compound	symmetry	system	observed	method	mean atomic volume [Å³ per atom]
FeCoMn2	F-43m	-	-	MACE-MPA-0 (machine-learned potential)	11.1
Ta2WHfSi4	Pm	-	-	PET-OMat-S (machine-learned potential)	15.5
InGa2As3	P63mc	-	-	GGA-PBE	25.7
Ru2Hf2AsP	P-6	-	-	MACE-MPA-0 (machine-learned potential)	15.7
Hf3SrBa2O9	P4/mmm	-	-	GGA-PBE	14.5
NiAg2	Immm	-	-	EAM (force field)	15.4
V3Nb2ZrN6	P3m1	uniaxially strained by +2% along [0001]	-	GGA-PBE	10.0
NiMg2Ba2F10	C2/m	-	-	PBE+U	13.8
tetragonal CaTiO3	I4/mcm	-	volume = 11.76 Å³/atom (298 K, diffraction)	MACE-MPA-0 (machine-learned potential)	11.5
Rh5B4	P6_3/mmc	under biaxial strain of +1.2% in the (10-10) plane	unstrained Rh5B4 (P63/mmc): volume = 10.72 Å³/atom (diffraction)	PET-MAD-S 1.6 (machine-learned potential)	10.9
Co3NiSi8	Pm-3m	+2% uniaxial strain along [110]	-	PET-OMat-S (machine-learned potential)	12.9
In3Ga2P3As2	R3m	at 4 GPa	-	GGA-PBEsol	23.1